Computed values

When B8P6SbAs in Amm2 (-1.2% uniaxial strain along [001]) is calculated with HSE06, the calculated Eg (direct) is 1.773 eV, the direction-averaged hole mass mh (harmonic mean) is 0.278 m_e, the strain-induced change in total energy is 1.732 meV/atom and the axial stress under uniaxial loading (tensile positive) is -3.621 GPa.
When CaNbVO6 in Cm, no. 8 (+3% shear strain between [010] and [100]) is calculated with HSE06, the calculated Eg (direct) is 4.068 eV and the optical transition energy (median) is 8.125 eV.
When MgSnSSe in P63mc, no. 186 (on the lattice of CdSnSSe) is calculated with DD-RSH-CAM, the calculated Eg (direct) is 2.502 eV and the optical transition energy (median) is 5.271 eV.
When TiSOCl6 in P-1, no. 2 is calculated with r2SCAN+D3(BJ), the calculated Eg (direct) is 2.778 eV.
We ran HSE06+D3(BJ) on In4S2Se3Te in Pm, no. 6 and found that its calculated Eg (direct) is 1.090 eV and its optical transition energy (median) is 4.875 eV.
When Ca2SnTe3 in P-3m1 is calculated with r2SCAN50, the calculated Eg (direct) is 3.562 eV.
When CFN in I4mm, no. 107 (at 2 GPa) is calculated with PBEsol+D3(BJ), the calculated Eg (direct) is 6.868 eV.
In the lab, unstrained Al4SiO8 (mullite, Pbam) shows a band gap of 7.7 eV (single crystal, 2:1-mullite). We ran HSE06 on Al4SiO8 in C2/m (-3.6% biaxial strain in the (001) plane, other dimensions held) and found that its calculated Eg (direct) is 7.509 eV, its strain-induced change in total energy is 40.92 meV/atom and its ⟨σ∥⟩ (tension positive) is -19.34 GPa.
When Cs2SrZn2S4 in C2/m, no. 12 is calculated with PBEsol, the calculated Eg (direct) is 2.322 eV.
We ran HSE06 on PbZn7O8 in P3m1, no. 156 and found that its calculated Eg (direct) is 3.224 eV.
We ran HSE06 on CaZrSO6 in P312, no. 149 and found that its calculated Eg (direct) is 4.256 eV.
When SrTa2As2O11 in Cm, no. 8 is calculated with HSE06, the calculated Eg (direct) is 4.737 eV.
When C3H8ClNO4 in P21/c, no. 14 (at 4 GPa) is calculated with HSE06+D3, the calculated Eg (direct) is 8.485 eV.
When Cd2Ge3O8 in C2/m is calculated with HSE06, the calculated Eg (direct) is 3.679 eV.
When anti-K2NiF4-type Ca4Bi2O (+1.5% uniaxial strain along [100], other dimensions held) is calculated with HSE12, the calculated Eg (direct) is 1.995 eV.
When MgCd4S4Te in R3m, no. 160 (-1.2% uniaxial strain along [0001]) is calculated with PBEsol (remark: doubtful: the gap is so narrow that the bands may be crossed or inverted), the calculated Eg (direct) is 0.031 eV.
When CI3F in Pnma, no. 62 (on the lattice of CBr3F) is calculated with PBEsol0, the calculated Eg (direct) is 3.254 eV.
When Sc2GeSe4 in Fd-3m is calculated with HSE06, the calculated Eg (direct) is 1.426 eV and the direction-averaged hole mass mh (harmonic mean) is 0.398 m_e.
When KBi2NbO6 in C2/m is calculated with HSE06, the calculated Eg (direct) is 4.359 eV.
When LiSr2CuO4 in P4/mmm, no. 123 is calculated with B3PW91, the calculated Eg (direct) is 2.713 eV.
When BaTa2Se2S4 in Cm, no. 8 is calculated with HSE06, the calculated Eg (direct) is 1.866 eV and the direction-averaged hole mass mh (harmonic mean) is 0.531 m_e.
We ran HISS on Pb2HfSnO6 in Fm-3m, no. 225 and found that its calculated Eg (direct) is 4.295 eV and its direction-averaged hole mass mh (harmonic mean) is 0.543 m_e.
We ran DD-r2SCANH on K2Li4SbAs in Pmm2, no. 25 (+1.5% biaxial strain in the (001) plane) and found that its calculated Eg (direct) is 1.833 eV and its optical transition energy (median) is 4.621 eV.
In the lab, unstrained BeTe (F-43m) shows a smallest direct gap of 4.2 eV. We ran B3PW91 on zinc blende BeTe (+1.6% biaxial strain in the (111) plane) and found that its calculated Eg (direct) is 4.686 eV.
Measurements on unstrained AgGaS2 (chalcopyrite, I-42d) find a band gap of 2.63 eV (direct). When chalcopyrite AgGaS2 in I-42d (+3% uniaxial strain along [100]) is calculated with HSEsol, the calculated Eg (direct) is 2.128 eV.
In the lab, Al0.5In0.5P (alloy, F-43m) shows a smallest direct gap of 2.69 eV (film, 5 K). We ran GW (G0W0@HSE06) on InAlP2 in P3m1, no. 156 (on the lattice of InAlAs2) and found that its calculated Eg (direct) is 2.015 eV.
When N2 (Pa-3) is measured, the optical gap is 8.5 eV (film, 6 K, VUV absorption). When N in R-3c (+1.2% shear strain between [1-100] and [11-20]) is calculated with HSE06+D3(BJ), the calculated Eg (direct) is 9.450 eV.
When C16H8N2 in P-1, no. 2 is calculated with EV93, the calculated Eg (direct) is 1.676 eV.
We ran HSE06 on Al2Ti2O7 in C2/c (at 12 GPa) and found that its calculated Eg (direct) is 4.903 eV.
We ran LDA on CaGa2Te4 in P-42m, no. 111 and found that its calculated Eg (direct) is 0.526 eV.
Measurements on unstrained AgGaTe2 (I-42d) find a band gap of 1.32 eV. When AgGaTe2 in I-42d (+1% biaxial strain in the (001) plane) is calculated with PBEsol, the calculated Eg (direct) is 0.249 eV.
When C18H12P4 in P-1, no. 2 is calculated with HSE06+D3(BJ), the calculated Eg (direct) is 1.252 eV.